Computed values

DFT-PBEsol run on HfMnGa2 [Cmmm], on the lattice of TiMnGa2 finished: net moment = 0.5 μB/atom
PBE+U run on Sr2LaCr2O7 [I4mm] finished: net moment = 0.4 μB/atom
DFT-PBEsol run on RhCo [R-3m, #166] finished: net moment = 1.1 μB/atom
DFT-r2SCAN run on Mg2CoVO6 [P21/m, #11] finished: net moment = 0.0 μB/atom
DFT (LDA) run on PbSrRu2O6 [P4mm, #99], on the lattice of PbSrSn2O6 finished: net moment = 0.3 μB/atom
DFT-PBEsol run on FeCoTe2 [Imm2, #44] finished: net moment = 0.4 μB/atom
WC run on Fe2CoNiB4 [Pm, #6] finished: net moment = 0.1 μB/atom
PW91 run on iron digermanide (FeGe2) [Fmmm, #69] finished: net moment = 0.0 μB/atom
DFT (LDA) run on nickelous oxide (NiO) [F-43m, #216] finished: net moment = 0.6 μB/atom
DFT-r2SCAN run on Mn7CoO12 [R-3, #148] finished: net moment = 1.5 μB/atom
PBE+U run on CsCrSe2O6 [P63mc] finished: net moment = 0.3 μB/atom
AM05 run on manganese diboride (MnB2) [P6/mmm, #191], -3.6% biaxial strain in the (11-20) plane, other dimensions held (remark: not the ground state) finished: net moment = 0.6 μB/atom; vs experiment: unstrained MnB2 (AlB2 type, P6/mmm): saturation moment per atom = 0.0833 μB (bulk magnetic measurements)
DFT (LDA) run on FeGa [Pm-3m], on the lattice of RuGa finished: net moment = 0.4 μB/atom
DFT (LDA) run on Ta3CrO8 [Immm], on the lattice of V3CrO8 finished: net moment = 0.2 μB/atom
DFT-r2SCAN run on V4Tl3O8 [Pmmn] finished: net moment = 0.4 μB/atom
optB88-vdW run on Li4VH4 [I4/m, #87] (remark: not the ground state) finished: net moment = 0.3 μB/atom
DFT (LDA) run on YHfFe4 [F-43m, #216], spins ferromagnetic finished: net moment = 0.9 μB/atom
DFT-PBEsol run on PtMnSi [F-43m] finished: net moment = 1.0 μB/atom; vs experiment: PtMnSi (orthorhombic TiNiSi-type, Pnma): saturation moment per atom = 1 μB (in a saturating field, 2 K, pulsed-field magnetisation up to 600 kOe)
rev-vdW-DF2 run on Mn2PBr [R3m], at 6 GPa finished: net moment = 0.5 μB/atom
DFT-PBEsol run on CoRuGeSi [Pm, #6] finished: net moment = 0.1 μB/atom
DFT-r2SCAN run on LaMn3Si2 [P6/mmm, #191], spins ferromagnetic finished: net moment = 1.2 μB/atom
DFT (LDA) run on HfZrCrN3 [I4mm] finished: net moment = 0.4 μB/atom
DFT-PBEsol run on ZnMnTe2 [Pmmm, #47], +2.25% biaxial strain in the (010) plane, other dimensions held finished: net moment = 0.0 μB/atom
DFT-PBE run on NiPt [R-3m, #166], on the lattice of NiFe finished: net moment = 0.4 μB/atom; vs experiment: unstrained NiPt (disordered, Fm-3m): saturation moment per atom = 0.25 μB (disordered, vibrating sample magnetometer)
rVV10 run on CuZnSn2O6 [R3, #146] finished: net moment = 0.1 μB/atom
DFT (LDA) run on Co2PtPd [Pmmm] finished: net moment = 1.1 μB/atom
DFT-r2SCAN run on Fe2Co3PtNi2 [Pmmm, #47] finished: net moment = 1.6 μB/atom
DFT-PBEsol run on EuGeN2 [P3m1, #156], +1% biaxial strain in the (0001) plane finished: net moment = 1.7 μB/atom
revPBE run on MnZn3 [P4/mmm, #123], +2.25% biaxial strain in the (100) plane finished: net moment = 0.0 μB/atom
PBE+U run on Na2VO3F [Pnma, #62] finished: net moment = 0.0 μB/atom
DFT-r2SCAN run on Cr3PO7 [R3m] finished: net moment = 0.8 μB/atom
DFT-PBE run on CoCu3SnP10 [R3m] finished: net moment = 0.1 μB/atom